DFT results

* trigonal Zr2Ta2AlC3 (No. 156), B replacing C (site 4 of 6), 1 in 24: r2SCAN meta-GGA lattice constant a 3.223 Å, lattice constant c 24.81 Å, mean distance from the doped site to its 6 nearest neighbours 2.291 Å, change in volume per atom 0.321 %
* monoclinic MnAt2 (No. 12): r²SCAN+rVV10 lattice constant a 7.342 Å, lattice constant b 4.223 Å, lattice constant c 7.012 Å
* tetragonal Cs2PdCuCl6 (No. 139), I replacing Cl (next to 1 Cu), 1 in 24: r2SCAN meta-GGA lattice constant a 7.155 Å, lattice constant c 10.25 Å, mean distance from the doped site to its nearest neighbour 2.589 Å, change in volume per atom 2.321 %
* γ-Nb4N3 (No. 139), Mn replacing Nb (5-fold site), 1 in 20: r2SCAN meta-GGA lattice constant a 4.393 Å, lattice constant c 8.606 Å, mean distance from the doped site to its 5 nearest neighbours 2.217 Å, change in volume per atom -0.258 %
* monoclinic La8CoCu2 (No. 12), Cd replacing Cu, 1 in 6: r2SCAN meta-GGA lattice constant a 19.28 Å, lattice constant b 4.052 Å, lattice constant c 8.828 Å, mean distance from the doped site to its 7 nearest neighbours 3.269 Å, change in volume per atom 0.997 %
* ZrTiSe2Te2, As replacing Te (site 4 of 4) in a sheet, 1 in 12: r2SCAN meta-GGA lattice constant a 3.765 Å, lattice constant b 13.15 Å, height between the outermost atoms 3.724 Å, mean distance from the doped site to its 3 nearest neighbours 2.555 Å, change in area per atom -0.624 %
* tetragonal ordered In0.8Al0.2Sb (No. 119), Te replacing Sb (site 3 of 3), 10% Te: r2SCAN meta-GGA lattice constant a 4.613 Å, lattice constant c 32.62 Å, mean distance from the doped site to its 4 nearest neighbours 2.938 Å, change in volume per atom 2.136 %
* cubic Y2NiZn (No. 225): r2SCAN meta-GGA lattice constant a 6.927 Å, density 6.033 g/cm³, mean distance to the nearest neighbour 2.999 Å, shortest distance between two atoms 2.999 Å
* rhombohedral Ca2LuSbO6 (No. 148): HSE06 hybrid DFT lattice constant a 5.711 Å, lattice constant c 13.88 Å, density 6.008 g/cm³, mean distance to the nearest neighbour 2.071 Å, shortest distance between two atoms 1.981 Å
* Hf6CN (P-31c), Zr substituting for Hf, 1 in 24: r2SCAN meta-GGA lattice constant a 5.610 Å, lattice constant c 10.44 Å, mean distance from the doped site to its 2 nearest neighbours 2.283 Å, change in volume per atom 0.217 %
* MnCo2Ge (Fm-3m), Zn substituting for Co, 1 in 16: r2SCAN meta-GGA lattice constant a 5.733 Å, mean distance from the doped site to its 8 nearest neighbours 2.573 Å, change in volume per atom 2.539 %
* trigonal ZrPt2Se6 (No. 164), vanadium replacing Zr, 1 in 4: r²SCAN+D3(BJ) lattice constant a 3.727 Å, lattice constant c 16.37 Å, mean distance from the doped site to its 6 nearest neighbours 2.585 Å, change in volume per atom -2.672 %
* demicheleite-(Br) (BiSBr) (Pnma), Cl substituting for Br, 1 in 8: r²SCAN+D3(BJ) lattice constant a 8.206 Å, lattice constant b 4.051 Å, lattice constant c 9.839 Å, mean distance from the doped site to its 2 nearest neighbours 2.896 Å, change in volume per atom -0.697 %
* hexagonal ZrNb2N3 (No. 187), C replacing N (site 1 of 3), 1 in 24: r2SCAN meta-GGA lattice constant a 3.034 Å, lattice constant c 16.70 Å, mean distance from the doped site to its 6 nearest neighbours 2.227 Å, change in volume per atom 0.224 %
* trigonal Hf2S (No. 164), Zr replacing Hf, 1 in 18: r2SCAN meta-GGA lattice constant a 3.434 Å, lattice constant c 5.689 Å, mean distance from the doped site to its 3 nearest neighbours 2.601 Å, change in volume per atom 0.290 %
* tetragonal MnFeSi2 (No. 123): r2SCAN meta-GGA lattice constant a 3.885 Å, lattice constant c 2.737 Å
* Au5Ag (Amm2): r2SCAN meta-GGA lattice constant a 4.835 Å, lattice constant b 2.879 Å, lattice constant c 15.10 Å
* HfTe3 (P21/m), Sn substituting for Hf, 8.33% Sn: r²SCAN+rVV10 lattice constant a 5.919 Å, lattice constant b 3.909 Å, lattice constant c 10.22 Å, mean distance from the doped site to its 8 nearest neighbours 3.158 Å, change in volume per atom 0.923 %
* hexagonal BaPdO3 (No. 186): r2SCAN meta-GGA lattice constant a 5.719 Å, lattice constant c 5.334 Å, density 6.413 g/cm³, mean distance to the nearest neighbour 2.165 Å, mean distance from Pd to its 6 nearest neighbours 2.017 Å
* rock-salt ZrC (Fm-3m), Cd substituting for Zr, 12.5% Cd: r2SCAN meta-GGA lattice constant a 4.728 Å, mean distance from the doped site to its 6 nearest neighbours 2.448 Å, change in volume per atom 1.043 %
* TiMo2Si2C5 (R3m): r2SCAN meta-GGA lattice constant a 3.169 Å, lattice constant c 40.70 Å
* monoclinic Ba6S5Te (No. 12), Sb replacing Te, 1 in 4: HSE06 hybrid DFT lattice constant a 8.010 Å, lattice constant b 13.87 Å, lattice constant c 7.959 Å, mean distance from the doped site to its 6 nearest neighbours 3.418 Å, change in volume per atom 0.158 %
* rhombohedral NdTlS2 (No. 166): DFT (PBEsol) lattice constant a 4.108 Å, lattice constant c 21.80 Å, density 6.452 g/cm³, mean distance to the nearest neighbour 2.898 Å, shortest distance between two atoms 2.796 Å [lab value: a = 4.129, c = 22.22 Å (diffraction)]
* monoclinic Ge9Si5 (No. 8), Sb replacing Ge (site 2 of 9), 1 in 27: r2SCAN meta-GGA lattice constant a 6.887 Å, lattice constant b 3.967 Å, lattice constant c 22.72 Å, mean distance from the doped site to its 4 nearest neighbours 2.622 Å, change in volume per atom 1.526 %
* tetragonal Ta4AlGe (No. 124), Nb replacing Ta, 1 in 16: r2SCAN meta-GGA lattice constant a 6.274 Å, lattice constant c 5.159 Å, mean distance from the doped site to its 15 nearest neighbours 3.074 Å, change in volume per atom 0.124 %
* orthorhombic CoNiB (No. 43): DFT (PBEsol) lattice constant a 7.862 Å, lattice constant b 9.176 Å, lattice constant c 6.051 Å, density 7.816 g/cm³, mean distance to the nearest neighbour 1.952 Å, shortest distance between two atoms 1.927 Å
* monoclinic ScIn6GaN8 (No. 12): r2SCAN meta-GGA lattice constant a 21.27 Å, lattice constant b 3.242 Å, lattice constant c 5.628 Å
* monoclinic ordered PbSe0.625Te0.375 (No. 10), Al replacing Pb (site 3 of 4), 1 in 16: DFT (PBEsol) lattice constant a 7.601 Å, lattice constant b 4.389 Å, lattice constant c 14.44 Å, mean distance from the doped site to its 6 nearest neighbours 2.794 Å, change in volume per atom -1.867 %
* tetragonal Ta2P (No. 140): r2SCAN meta-GGA lattice constant a 5.965 Å, lattice constant c 5.226 Å, density 14.04 g/cm³, mean distance to the nearest neighbour 2.578 Å, mean distance from P to its 10 nearest neighbours 2.585 Å
* κ-Zr9Mo4O3: r2SCAN meta-GGA lattice constant a 8.652 Å, lattice constant c 8.495 Å
* triclinic Cd6HgTe7 (No. 1), Bi replacing Te (site 1 of 7), 1 in 14: r2SCAN meta-GGA lattice constant a 4.593 Å, lattice constant b 8.046 Å, lattice constant c 14.08 Å, mean distance from the doped site to its 4 nearest neighbours 2.858 Å, change in volume per atom 0.338 %
* tetragonal ordered Fe3Ga0.5Al0.5 (No. 123): r2SCAN meta-GGA lattice constant a 3.644 Å, lattice constant c 7.279 Å